Simulation summary

When Cu2ZnGeSe4 (I-4) is calculated with HSE06, the net magnetic moment is 0.00 μB per atom. We ran r2SCAN on CmTaO4 (No. 15) and found that its density is 10.39 g/cm³, its energy above competing phases is -54 meV/atom and its cohesive energy is 7.27 eV/atom. When BaDy2NiO5 (No. 71) is calculated with r²SCAN+U (remark: 4f levels left out), the calculated band gap is 2.71 eV. When Li2NiAlO4 (No. 74) is calculated with r2SCAN, the largest atomic moment is 1.22 μB, the magnetisation is 0.25 T, the size of the spin polarisation at Fermi level is 1 % and the lead of parallel spins over the best other order is 10.4 meV per magnetic atom. When cesium tetrabromozincate (No. 62) is calculated with HSEsol, the calculated band gap is 5.06 eV. We ran r2SCAN on MnCoB (No. 63) and found that its formation energy is -0.31 eV per atom. When cerium monosilicide (No. 62) is calculated with r2SCAN, the density is 5.71 g/cm³, the cohesive energy is 5.06 eV/atom and the states at Fermi level is 1.01 per eV per atom. When CeSi (Pnma) is measured, the density is 5.694 g/cm³ (X-ray). When La7Ni3 (No. 186) is calculated with PBE, the net magnetic moment is 0.00 μB per atom. We ran r2SCAN on Sc4NiAlSi4 (No. 38) (nonmagnetic calculation) and found that its density is 3.74 g/cm³, its cohesive energy is 5.07 eV/atom and its states at Fermi level is 0.49 per eV per atom. When europium(II) sulfate (No. 63) is calculated with PBE, the volume is 16.3 Å³ per atom. When Li2ZnO2 (Pc) is calculated with r2SCAN, the volume is 9.3 Å³ per atom. When 1T-tin(IV) selenide is calculated with r²SCAN+rVV10, the volume is 26.4 Å³ per atom. Experiment gives it a volume of 25.74 Å³/atom (diffraction). When CaLu2O4 (Fd-3m) (gap: HSE06, wavelength: 589, thickness: 500) is calculated with r²SCAN with independent particles and HSE06's gap, the electronic permittivity by independent particles is 3.45. We ran r²SCANh on LiSrP (No. 187) and found that its formation energy is -1.08 eV per atom. When Na2MgSn (No. 194) is calculated with PBE, the shear modulus is 18 GPa and the Young's modulus is 43 GPa. We ran r2SCAN on Hf2TeO6 (No. 4) and found that its net magnetic moment is 0.00 μB per atom. When LiLuCr2O8 (No. 82) is calculated with r2SCAN, the density is 5.13 g/cm³, the energy above competing phases is 36 meV/atom and the cohesive energy is 5.28 eV/atom. When Li3SmBi2 (P-3m1) is calculated with r2SCAN (remark: 4f moments left out), the net magnetic moment is 0.00 μB per atom. We ran r2SCAN on RbBrCl3 (I4/mmm) and found that its volume is 33.6 Å³ per atom. When Rb2HgNiF6 (No. 123) is calculated with r²SCAN+U, the net magnetic moment is 0.00 μB per atom. When Pb5Fe2O7Cl2 (No. 139) is calculated with r2SCAN, the volume is 17.4 Å³ per atom. When cesium lead tribromide (No. 2) is calculated with r²SCAN+rVV10, the density is 4.81 g/cm³, the energy above competing phases is 44 meV/atom and the cohesive energy is 3.11 eV/atom. As measured, CsPbBr3 (orthorhombic, Pnma) has a density of 4.86 g/cm³. We ran rev-vdW-DF2 on vacancy-ordered double perovskite cesium hexabromoplatinate (No. 225) and found that its net magnetic moment is 0.00 μB per atom. We ran r²SCANh on Lu2Hf5O13 (P1) and found that its calculated least direct gap is 5.98 eV, its calculated band gap with spin-orbit coupling is 5.85 eV, its density is 10.33 g/cm³ and its energy above competing phases is 21 meV/atom.